## copper zirconium phosphide Cu$_{2}$ZrP$_{2}$ [P$\bar{3}$m1, #164]
DFT (LDA) results
V/N: 14.7 A^3/atom

## germanium carbide [R$\bar{3}$m, #166]
DFT (LDA) results
V/N: 15.3 A^3/atom

## GaIn$_{2}$PAs$_{2}$ [P3m1, #156]
DFT-PBEsol results
V/N: 25.8 A^3/atom

## MoNbS$_{3}$Se [P3m1, #156], at p = 3 GPa
PBE+D3(BJ) results
V/N: 17.6 A^3/atom

## Al4TeSeS2 [P3m1], +1.5% equibiaxial strain in (0001)
SevenNet-l3i5+D3(BJ) (machine-learned potential) results
V/N: 25.3 A^3/atom

## Nb$_{3}$GeO$_{8}$ [P4/mmm, #123]
PBE+U results
V/N: 10.7 A^3/atom

## potassium mercury antimonide KHgSb [P6$_{3}$mc, #186]
PET-OMAD-S (machine-learned potential) results
V/N: 38.2 A^3/atom

## PbBi [P-6m2]
PET-MAD-S 1.6 (machine-learned potential) results
V/N: 31.7 A^3/atom

## intermetallic Mo$_{3}$Pd [Pm$\bar{3}$m, #221]
DFT-PBEsol results
V/N: 15.0 A^3/atom

## AlGaNAs [R3m, #160], biaxial ε$_{∥}$ = -0.75%, (0001) plane
DFT-PBEsol results
V/N: 16.3 A^3/atom

## Nb$_{2}$TaPO$_{10}$ [Pm, #6]
MACE-MPA-0 (machine-learned potential) results
V/N: 13.7 A^3/atom

## tungsten dinitride [Fd$\bar{3}$m, #227], under uniaxial strain of +4.5% in the [001] direction
PET-MAD-S 1.6 (machine-learned potential) results
V/N: 25.9 A^3/atom
lab value: unstrained WN2 (R-3m): volume = 13.18 Å³/atom (diffraction)

## GeSb2SeTe3 [R3m], -1.2% uniaxial strain along [0001]
PET-MAD-S 1.6 (machine-learned potential) results
V/N: 28.4 A^3/atom

## SnSi2 [I4/mmm]
GFN1-xTB (tight binding) results
V/N: 16.8 A^3/atom

## zinc gallium aluminum oxide Zn$_{2}$Ga$_{3}$AlO$_{8}$ [R$\bar{3}$m, #166], biaxial ε$_{∥}$ = -0.75%, (0001) plane
MACE-MPA-0 (machine-learned potential) results
V/N: 10.4 A^3/atom

## cadmium zinc telluride Cd$_{4}$ZnTe$_{5}$ [Imm2, #44], biaxial ε$_{∥}$ = -1.5%, (001) plane
DFT-PBE results
V/N: 34.4 A^3/atom

## CuInO2 [R3m], -0.75% uniaxial strain along [11-20]
PET-OMAD-S (machine-learned potential) results
V/N: 13.5 A^3/atom
lab value: unstrained CuInO2 (R-3m): volume = 13.60 Å³/atom (diffraction)

## monoclinic Ni$_{4}$B$_{3}$, biaxial ε$_{∥}$ = -1%, (100) plane
vdW-DF-C09 results
V/N: 8.3 A^3/atom
lab value: unstrained Ni4B3 (C2/c): volume = 8.52 Å³/atom (diffraction)

## sodium germanide NaGe$_{2}$ [P$\bar{3}$m1, #164]
DFT-PBEsol results
V/N: 23.2 A^3/atom

## intermetallic Pt$_{4}$InGa [P$\bar{6}$m2, #187]
MACE-MPA-0 (machine-learned potential) results
V/N: 16.3 A^3/atom

## silver indium chromium selenide AgInCr$_{4}$Se$_{8}$ [F$\bar{4}$3m, #216], biaxial ε$_{∥}$ = -0.75%, (111) plane
DFT-PBEsol results
V/N: 21.3 A^3/atom

## cadmium cobalt oxide CdCo$_{2}$O$_{3}$ [I$\bar{4}$m2, #119]
PET-OMat-S (machine-learned potential) results
remark: not the ground state
V/N: 13.7 A^3/atom

## tantalum niobium oxide TaNbO$_{5}$ [I4mm, #107]
DFT-PBE results
V/N: 19.1 A^3/atom

## Cr3B4 [Immm]
MS2 results
V/N: 7.8 A^3/atom
lab value: volume = 8.20 Å³/atom (diffraction)

## titanium dioxide [P4$_{2}$/nmc, #137]
PET-OMat-S+D3(BJ) (machine-learned potential) results
V/N: 9.9 A^3/atom
lab value: TiO2 (P42/mnm): volume = 10.41 Å³/atom (diffraction)

## sodium lithium tantalum oxide NaLiTa$_{2}$O$_{6}$ [R3, #146]
DFT-PBEsol results
V/N: 11.3 A^3/atom

## GeSn$_{2}$N$_{4}$ [Pm, #6]
PET-OMat-S (machine-learned potential) results
V/N: 15.4 A^3/atom

## InAgO [P4/mmm]
SevenNet-0 (machine-learned potential) results
remark: doubtful: it relaxed to a cell whose proportions differ from the given one's by over 8%
V/N: 17.3 A^3/atom

## indium aluminum nitride InAlN$_{2}$ [P3m1, #156], at p = 15 GPa
PBE+D3(BJ) results
V/N: 12.0 A^3/atom

## rubidium yttrium sulfide RbYS$_{2}$ [R$\bar{3}$m, #166], biaxial ε$_{∥}$ = +2%, (11$\bar{2}$0) plane
DFT-r2SCAN results
V/N: 28.2 A^3/atom
lab value: unstrained RbYS2 (R-3m): volume = 26.95 Å³/atom (302 K, diffraction)

## cesium thallium tin fluoride CsTlSnF$_{6}$ [P3m1, #156]
DFT-PBEsol results
V/N: 18.6 A^3/atom

## MgPbS2 [Pmmn]
PET-MAD-S 1.6 (machine-learned potential) results
V/N: 22.3 A^3/atom